Calculated properties

| crystal | symmetry | system | theory | volume [Å^3/atom] | experimental value |
|---|---|---|---|---|---|
| InGa4P4Sb | Imm2 | +1% biaxial strain in the (001) plane | GGA-PBEsol | 23 | - |
| CsCuCoS2 | I-4m2 | +3% uniaxial strain along [001] | GGA-PBEsol | 21 | - |
| Ba3Mg2Cu2Bi4 | P-3m1 | -2% isotropic strain within the (0001) plane | vdW-DF2 | 35 | - |
| Ca5Ga2P4 | Cmce | - | PET-OMat-S (machine-learned potential) | 27 | - |
| Sr3Ag2Zn2P4 | P-3m1 | +2.4% isotropic strain within the (10-10) plane | PET-OMat-S (machine-learned potential) | 24 | - |
| Ta2MoS2Se4 | P3m1 | - | rev-vdW-DF2 | 21 | - |
| niobium diarsenide | C2/m | - | SOGGA | 17 | volume = 18.01 Å³/atom (295 K, diffraction) |
| SnGe | P63mc | - | PET-OMAD-S (machine-learned potential) | 29 | - |